Crystal	Space group	Theory	Result	observed
triclinic K$_{2}$MnF$_{5}$	P-1, No. 2	DFT-PBEsol	calculated least direct gap 1.18 eV	-
monoclinic Hg$_{2}$P$_{2}$Se$_{6}$	C2/c, No. 15	DFT-HSE06	calculated least direct gap 1.95 eV	-
monoclinic Li$_{3}$AlF$_{6}$	C2/m, No. 12	DFT-HSE06	calculated least direct gap 10.63 eV	-
monoclinic AgF$_{5}$	P2$_{1}$/c, No. 14	DFT-PBE	calculated least direct gap 0.70 eV	-
rhombohedral RbKNa$_{4}$As$_{2}$	R-3m, No. 166	DFT-HSE06	calculated least direct gap 1.19 eV	-
monoclinic KNaSO$_{4}$	Cc, No. 9	DFT-HSE06	calculated least direct gap 7.12 eV	-
irarsite (IrAsS)	P213	DFT-HSE06	calculated least direct gap 2.86 eV	-
cubic ordered ZnSe$_{0.25}$S$_{0.75}$	P-43m, No. 215	DFT-HSE06	calculated least direct gap 3.08 eV	-
MnAgBr4	No. 14	r2SCAN+U+rVV10	calculated least direct gap 0.27 eV	-
MoTiBa2O6	No. 139	r2SCAN+U	calculated least direct gap 0.43 eV	-
tetragonal Tl$_{2}$Cd$_{3}$Se$_{4}$	P-4m2, No. 115	DFT-HSE06	calculated least direct gap 2.21 eV	-
cubic Be$_{3}$Sc$_{2}$F$_{12}$	P2$_{1}$3, No. 198	PBE0	calculated least direct gap 10.24 eV; density 2.18 g/cm³; energy above competing phases 8 meV/atom	-
rhombohedral PdPtBr$_{4}$	R3m, No. 160	HSE06+D3	calculated least direct gap 2.36 eV; calculated band gap with spin-orbit coupling 2.06 eV; density 6.63 g/cm³; energy above competing phases 21 meV/atom	-
monoclinic NOI	C2/m, No. 12	DFT-HSE06	calculated least direct gap 1.75 eV	-
orthorhombic Sb$_{2}$O$_{3}$	Ama2, No. 40	DFT-HSE06	calculated least direct gap 4.28 eV; calculated band gap with spin-orbit coupling 4.04 eV	Sb2O3 (Pccn): band gap 3.32 eV (powder, UV-Vis diffuse reflectance); Sb2O3 (senarmontite, Fd-3m): band gap 4.2 eV
rhombohedral Zn$_{2}$FeTaO$_{6}$	R3, No. 146	DFT-r2SCAN	calculated least direct gap 2.07 eV	-